DFT results

| formula | symmetry | functional | result | experiment |
|---|---|---|---|---|
| Ru2PtNiAl4 | P4mm | MACE-MPA-0 (machine-learned potential) | formation energy per atom -0.8 eV/atom | - |
| CoPt2Fe3Mn2 | Pmm2 | PBEsol | lowest zone-centre optic mode frequency (negative when imaginary) 126.6 1/cm | - |
| AlCuO2 | R3m | rigid-ion Morse (force field) | bulk modulus 205 GPa | AlCuO2 (R-3m): bulk modulus = 200 GPa (high-pressure X-ray diffraction) |
| Pd2PtFe2Mn | P4mm | r2SCAN | average volume per atom 14 Å3/atom | - |